Crystal  Space group  Case  Functional  Result  experiment
C8H6F3NO  No. 2  -  B3PW91  theoretical minimum vertical band gap 5.004 eV  -
V5MnFe4  No. 123  -  rVV10  average volume per atom 12.0 Å³ per atom  -
BaGa4O7  Pmn21  -  SevenNet-l3i5 (machine-learned potential)  average volume per atom 15.1 Å³ per atom  -
Cu2BiInSe4  No. 121  -  DFT (PBEsol)  enthalpy of formation -0.26 eV/atom  -
GdY3Cu2O8  Amm2  -2% uniaxial strain along [010]  CHGNet 0.3.0 (machine-learned potential)  strain-induced change in total energy 4.174 meV atom⁻¹; uniaxial stress (+ tensile, − compressive) -5.190 GPa  -
Ag6ZnGa  No. 123  -  DFT (PBEsol)  average volume per atom 16.2 Å³ per atom  -
Sc6O6SeS2  No. 162  -  DFT (r2SCAN)  orientationally averaged effective hole mass (harmonic average) 0.644 m₀; isotropic shear modulus μ (Hill approximation) 78.12 GPa; E_Hill 198.6 GPa; elastic stiffness constant C11 238.0 GPa; elastic stiffness constant C12 100.2 GPa  -
GeSn11  No. 157  -  DFT (PBEsol)  electronic DOS in a window of about ±0.4 eV centered on the Fermi energy 0.098 states/eV per atom  -
carbon dioxide-III  -  +1.5% equibiaxial strain in (010)  rVV10  average volume per atom 14.2 Å³ per atom  unstrained CO2 (Pa-3): volume = 14.82 Å³/atom (150 K, diffraction)
C6Cl2N4S2  No. 14  at p = 6 GPa  r2SCAN+D3(BJ)  CBM effective mass 1.20 m₀  -
CaPtAl2  Cmcm  on the lattice of BaPtAl2  hybrid DFT (HSE06)  theoretical bandgap energy 0.00 eV  -
Co3Ga2  No. 123  -  DFT-LDA  theoretical bandgap energy 0.00 eV  -